Ni3Ti-type ZrPt3: theory against experiment

Lattice constant a
- calculated, r2SCAN: 5.688 Å
- lab: 5.624 Å (Ni3Ti type (D0_24))
- lab: 5.644 Å (TiNi3 type (D0_24))
- lab: 5.63 Å (D0_24)
- lab: 5.645 Å (DO24)

Formation energy
- calculated, r²SCAN+rVV10: -1.118 eV/atom
- calculated, PET-OMAD-S (machine-learned potential): -1.067 eV/atom
- calculated, PBE: -1.047 eV/atom
- calculated, r2SCAN: -1.119 eV/atom
- calculated, PBEsol: -1.068 eV/atom
- lab: -552 kJ/mol, or -1.43 eV/atom (formation enthalpy, 298 K)

Lattice constant c
- calculated, r2SCAN: 9.296 Å
- lab: 9.213 Å (D0_24)
- lab: 9.225 Å (TiNi3 type (D0_24))
- lab: 9.229 Å (hexagonal)
- lab: 9.21 Å (D0_24)